First-principles data

Calculations on La3ScNi4 (space group Pmm2) with r²SCAN yield a ΔEf of -0.28 eV atom⁻¹. With r²SCAN, we obtain for tetragonal CaMgSi (space group P4/nmm, #129) a cell volume per atom of 23.3 Å³/atom. In the lab, CaMgSi (Pnma) shows a volume of 22.93 Å³/atom (296 K, diffraction). Calculations on orthorhombic BCoRe (space group Pnma, #62) with r²SCAN yield a cell volume per atom of 9.8 Å³/atom. Experiment gives it a volume of 9.94 Å³/atom (diffraction). With r²SCAN, we obtain for monoclinic B3Co21La5 (space group Cm, #8) a net magnetic moment μ of 0.89 μB per atom. With r2SCAN+U, we obtain for monoclinic O5TaW (space group C2/c, #15) a crystallographic density Dx of 8.67 g/cm3 and a ΔE vs. competing phases of 29 meV/atom. With r2SCAN+rVV10, we obtain for a tetragonal As4Mg2SnTi(001) slab (space group I-42m, #121) a surface energy γ of 0.76 J/m2. Calculations on the helium interstitial (He_i) in orthorhombic N8Sc6W (space group Fmm2, #42) with r²SCAN (remark: in a cell of 15 atoms) yield an interstitial helium binding energy of -0.71 eV and a lattice volume expansion due to a single helium interstitial of 1.9 Å3. With r2SCAN+rVV10, we obtain for orthorhombic Cs3CuLi2Te3 (space group Cmme, #67) a ΔEf of -1.03 eV atom⁻¹.